First-principles data

According to rev-vdW-DF2, a neutral Al-on-Ge antisite in Zr3CuAl3Ge2 (P-62m) (27-atom cell) has an electronic density of states near the Fermi level (within about 0.4 eV) of 0.401 states/eV per atom.

According to AM05, D019 Fe3Ge has an electronic density of states near the Fermi level (within about 0.4 eV) of 0.885 states/eV per atom, a DOS spin polarization near E_F of -27.30 % and a largest atomic spin magnetic moment of 2.076 μ_B. In experiments on it, the ordered moment is 2 μB (hexagonal kagome, Mn3Sn type, for Fe).

According to PBEsol, monoclinic barium indium bismuth antimonide Ba3In2Bi2Sb2 (Cm, monoclinic) has an electronic density of states near the Fermi level (within about 0.4 eV) of 0.287 states/eV per atom and an energy relative to the composition-weighted average of Ba3In2Bi4 and Ba3In2Sb4 in their C2/m forms of 2.553 meV/atom.

According to PBEsol, Sb substituting for Ta (site 2 of 4) in Ta4Nb4CN3 (P3m1) (1 in 16) has an electronic density of states near the Fermi level (within about 0.4 eV) of 0.421 states/eV per atom.

At the HSEsol level, Pd_i[0] in trigonal palladium tin selenide Pd2SnSe3 (P-3, trigonal) (36-atom simulation cell) shows an electronic density of states near the Fermi level (within about 0.4 eV) of 0.418 states/eV per atom.

According to r2SCAN+SOC, Sn_S (site 2 of 3) in triclinic Cu2C3S3 (P-1, triclinic) (1 in every 12 substituted) has an electronic density of states near the Fermi level (within about 0.4 eV) of 0.234 states/eV per atom.

According to r2SCAN, Be_Cu in cubic Cu3AsS4 (P-43m, cubic) (1 in every 12 substituted) has an electronic density of states near the Fermi level (within about 0.4 eV) of 0.307 states/eV per atom.

According to HISS, a neutral Ti vacancy (6-fold site) in Ti3ZnC2 (P63/mmc) (48-atom cell) has an electronic density of states near the Fermi level (within about 0.4 eV) of 0.336 states/eV per atom.

At the r2SCAN level, V_Mg[0] (2-fold site) in tetragonal intermetallic Mg7Au2In (I4/mmm, tetragonal) (50-atom simulation cell) (remark: doubtful: a label or description may not fit the structure that was computed) shows an electronic density of states near the Fermi level (within about 0.4 eV) of 0.367 states/eV per atom.

According to HSE06, Sb_P (next to 3 Hf, 1 Sc and 2 Y) in monoclinic yttrium scandium hafnium phosphide YScHf2P4 (P2/m, monoclinic) (1 in every 16 substituted) has an electronic density of states near the Fermi level (within about 0.4 eV) of 0.280 states/eV per atom.

At the r2SCAN level, Ta4CdC2P (Amm2) shows an electronic density of states near the Fermi level (within about 0.4 eV) of 0.296 states/eV per atom.

At the r2SCAN level, triclinic lanthanum indium chloride La4InCl5 (P-1, triclinic) shows an electronic density of states near the Fermi level (within about 0.4 eV) of 0.509 states/eV per atom.

At the r2SCAN+SOC level, orthorhombic tin germanide SnGe5 (C222_1, orthorhombic) shows an electronic density of states near the Fermi level (within about 0.4 eV) of 0.032 states/eV per atom.

According to r2SCAN, a neutral Ni-on-Ti antisite in TiNi2Ga (P4/mmm) (32-atom cell) has an electronic density of states near the Fermi level (within about 0.4 eV) of 0.683 states/eV per atom.

According to PBEsol, Mo (Im-3m) has an electronic density of states near the Fermi level (within about 0.4 eV) of 0.637 states/eV per atom.

At the LDA level, a neutral Rh vacancy (site 1 of 2) in MgRh2BiO6 (R3) (40-atom cell) (remark: doubtful: the average over energy may be far from the value at the Fermi level itself, and can even change the other way) shows an electronic density of states near the Fermi level (within about 0.4 eV) of 0.338 states/eV per atom.

According to r2SCAN, Fe_Pd (site 2 of 2) in D022 Pd3V (1 in every 24 substituted) (remark: doubtful: the cells may be in different spin or electronic states, so their differences needn't come from the stated change) has an electronic density of states near the Fermi level (within about 0.4 eV) of 0.760 states/eV per atom, a DOS spin polarization near E_F of -9.35 %, a total spin magnetic moment of the cell of 2.452 μ_B and a largest atomic spin magnetic moment of 3.321 μ_B.

At the rev-vdW-DF2 level, trigonal hafnium indium nitride Hf6In2N (P-3m1, trigonal) shows an electronic density of states near the Fermi level (within about 0.4 eV) of 0.863 states/eV per atom.

According to PBEsol, rhombohedral intermetallic Sc4Au3Sn (R-3m, rhombohedral) has an electronic density of states near the Fermi level (within about 0.4 eV) of 0.891 states/eV per atom.

According to LDA, Zn substituting for In (6-fold site) in CaMg6In4 (P-6m2) (1 in 12) has an electronic density of states near the Fermi level (within about 0.4 eV) of 0.343 states/eV per atom.

At the PBEsol level, Cd_V in spinel VMg2O4 (1 in every 4 substituted) shows an electronic density of states near the Fermi level (within about 0.4 eV) of 0.237 states/eV per atom, a DOS spin polarization near E_F of 69.18 %, a total spin magnetic moment of the cell of 1 μ_B and a largest atomic spin magnetic moment of 0.398 μ_B.

According to r2SCAN, Cu substituting for Ir (next to 4 Ir and 4 Ni) in La2Ir5Ni5 (Pmmm) (1 in 10) has an electronic density of states near the Fermi level (within about 0.4 eV) of 0.897 states/eV per atom.

At the OFR2 level, Sr substituting for Ca in CaCu3S3 (R-3) (1 in 8) shows an electronic density of states near the Fermi level (within about 0.4 eV) of 0.656 states/eV per atom.

According to TM, trigonal niobium vanadium sulfide Nb2VS6 (P-31m, trigonal) has an electronic density of states near the Fermi level (within about 0.4 eV) of 0.510 states/eV per atom, a DOS spin polarization near E_F of 17.40 % and a largest atomic spin magnetic moment of 1.337 μ_B.